Calculated properties

orthorhombic Tl2CuBr3Cl (Immm, no. 71) by HSE06 -> computed band gap 0.47 eV
tetragonal AgAlSiSe4 (I-4, no. 82) by HSE06 -> computed band gap 2.94 eV
orthorhombic Y2NiTe (Cmcm, no. 63) by r²SCAN -> computed band gap 0.00 eV
UFeSi (Pnma) by HSE06 -> computed band gap 0.00 eV
rhombohedral YRh3H6 (R32, no. 155) by HSE06 -> computed band gap 0.00 eV
FrFeS2 (C2/c) by HSE06 -> computed band gap 2.58 eV
monoclinic C2H5K2NO5S2 (P21/c, no. 14) by HSE06 -> computed band gap 5.59 eV
cubic dicalcium silicide (Fm-3m, no. 225) by HSE06 -> computed band gap 1.02 eV; vs measured: Ca2Si (Pnma): band gap = 0.9 eV (298 K, from conductivity slope or optical absorption edge, not stated which)
AuCrS4 (P2/m) by HSE06 -> computed band gap 0.82 eV
monoclinic YAuTe2 (Cm, no. 8) by r2SCAN+rVV10 -> computed band gap 0.79 eV
monoclinic Li3UV2S6 (C2/m, no. 12) by HSE06 -> computed band gap 1.36 eV
NpI2Cl5 (P-1) by r2SCAN+rVV10 -> computed band gap 0.11 eV
Sr3AlAs3 (Pnma) by r2SCAN+rVV10 -> computed band gap 0.92 eV
orthorhombic In4AtBr3 (Cmmm, no. 65) by r2SCAN+rVV10 -> computed band gap 0.90 eV
Sr3NiTc2O9 (P-3m1) by HSE06 -> computed band gap 1.16 eV
monoclinic C17H15BrOS (P21, no. 4) by HSE06 -> computed band gap 3.32 eV
monoclinic Nb2W5Mo5 (C2/m, no. 12) by r²SCAN -> computed band gap 0.00 eV
orthorhombic Ba2OTe (Cmcm, no. 63) by HSE06 -> computed band gap 2.42 eV; vs measured: Ba2OTe (P4/nmm): optical gap = 3.0 eV (approximate value)
tetragonal Cu2InGaTe4 (I-42m, no. 121) by HSE06 -> computed band gap 0.83 eV; vs measured: Cu2InGaTe4 (alloy, I-42d): band gap = 1.27 eV (film, optical absorption)
rhombohedral CoGeF6 (R-3, no. 148) by GW (G₀W₀@r2SCAN) -> computed band gap 6.60 eV
monoclinic C4H10Cl2CuN2O4 (C2/c, no. 15) by HSE06 -> computed band gap 3.78 eV
Ag2SbBS4 (Pmn21) by HSE06 -> computed band gap 1.91 eV
monoclinic C11H14N2O7S (P21, no. 4) by HSE06 -> computed band gap 4.89 eV
monoclinic Ca4PSe2Br (P2/m, no. 10) by HSE06 -> computed band gap 1.65 eV
monoclinic Mg3Ga2Br8 (C2/m, no. 12) by HSE06 -> computed band gap 4.03 eV
orthorhombic Ga2ThBr6 (Pnnm, no. 58) by HSE06 -> computed band gap 3.56 eV
orthorhombic Mg2CuZn2 (Cmc21, no. 36) by r²SCAN -> computed band gap 0.00 eV
tetragonal SrPtGa6 (P4/mmm, no. 123) by r²SCAN -> computed band gap 0.00 eV
hexagonal La5FePb3 (P63/mcm, no. 193) by r²SCAN -> computed band gap 0.00 eV
monoclinic (H3O)2HfF6 (C2/c, no. 15) by r2SCAN+rVV10 -> computed band gap 7.98 eV
tetragonal Sc4SiS3 (I4/mmm, no. 139) by HSE06 -> computed band gap 0.00 eV
orthorhombic CaPdPtAl5 (Imm2, no. 44) by r²SCAN -> computed band gap 0.00 eV